DFT results

Compound	Symmetry	Case	Theory	Remark	Calculated electronic band gap [eV]	lab value
Ni2CuIn2	P-3m1	(10-10) slab, 7.1 Å film	N12	-	0.00	-
Sr4SiGe3F4	Pm	-	HSE06	-	1.22	-
Pt4Pd4Bi	I4/mmm	-	HSE06	-	0.00	-
CrCuAl	P4/nmm	(110) surface, 8.3 Å film	HSE06	-	0.00	-
CaRuAsF	P4/nmm	(101) surface, 10.8 Å film	GAM	-	0.00	-
Ti2Co2Cu	P4/mbm	(101) surface, 10.5 Å film	HISS	-	0.00	-
Sn2GeSi2	C2/m	(100) slab, 10.4 Å film, hydrogen-capped	PBEsol	doubtful: the gap is so narrow that the bands may be crossed or inverted	0.08	-
Nb4SiBi2	I4/mcm	(101) slab, 11.1 Å film	HSE12s	-	0.00	-
InGaPAs	Pmm2	(100) slab, 10.1 Å film	PBEsol	-	0.69	-
Pd4Au5	-	(100) film, about 8 Å thick ({110} on the underlying cubic axes), with Ag for the outermost Au	LDA	-	0.00	-
LaSnSe	P4/nmm	(100) slab, 12.5 Å film	HSE06	-	0.00	-
RhCu4Zn5	P4/mmm	(101) slab, 11.6 Å film	HSE06	-	0.00	-
BaGa4	I4/mmm	(100) surface, 6.8 Å film	r2SCAN	-	0.00	-
Ta2Pt3S2Se8	C2/m	-	r2SCAN+D3(BJ)-ATM	-	0.00	-
perovskite SrIrO3	-	(100) slab, 11.2 Å film	HSE06	-	0.00	bulk SrIrO3 (Pnma): band gap 0 eV (a metal, no gap)
hexagonal SrNiO3	P63/mmc	-	HSE06	-	3.04	-
Fr2ThI6	P-3m1	(10-10) slab, 14.5 Å film	HSE06	-	4.17	-
Sn2Ge2S3Se5	Pm	sheet, 1 layer	HSE06+D3	-	1.15	-
Li5CuO4	C2/m	-	HSE06	-	2.75	-
ScZr2In3	Cmmm	-	HSE12+SOC	-	0.00	-
CsLaTe2	R-3m	(11-20) slab, 11.7 Å film	r2SCAN+D3(BJ)-ATM	-	1.72	-
Cu2InAlS3Se	P1	-	rVV10	-	0.61	-
Mo2S3Se	Pmc21	2D sheet, 1 layer	r2SCAN+D3(BJ)-ATM	-	1.71	Mo2S3Se (alloy, P63/mmc): optical gap 1.79 eV (1 layer, photoluminescence)
Zr4N4At3I	Fmm2	-	DD-r2SCANH	-	1.97	-